[LDA (VWN)] ordered YSc0.5In0.5N2 in No. 8: hole conductivity effective mass (directional harmonic mean) = 0.595 m₀
[DFT-PBEsol] YbGeP2 in P3m1, at 1 GPa (remark: doubtful): density of states N(E) averaged over approximately E_F ± 0.2 eV = 0.332 states/eV per atom, average Fermi velocity = 3.132 10⁵ m/s
[r2SCAN+D3(BJ)] O2Si in No. 180, uniaxial [1-100] strain of +1.5%, laterally clamped: effective mass of electrons = 0.52 m₀ [measured: O2Si (amorphous): electron mass = 0.5 m_e (film, tunnelling effective mass, thermally grown thin oxide, Fowler-Nordheim tunnelling)]
[DFT-r2SCAN] MgSc2Ga2 in P4/mbm, +0.5% biaxial strain in the (001) plane: volume per atom = 20 Å^3/atom [measured: unstrained MgSc2Ga2 (P4/mbm): volume = 20.07 Å³/atom (293 K, diffraction)]